Simulation summary

## B3 BeS
HSE06 hybrid DFT results
theoretical band gap E_g: 4.07 eV
measured: band gap 5.5 eV

## Ti4VCrC6 (P2/m)
r2SCAN meta-GGA results
theoretical band gap E_g: 0.00 eV

## V₂Ni₂O₇ (P2₁/c)
r²SCAN+U results
theoretical band gap E_g: 2.82 eV

## Ba₃GeO (R3̄c)
r²SCAN+rVV10 results
theoretical band gap E_g: 0.25 eV
measured: Ba3GeO (orthorhombic inverse perovskite, Pnma): band gap 0.58 eV (ceramic, 300 K, diffuse reflectance)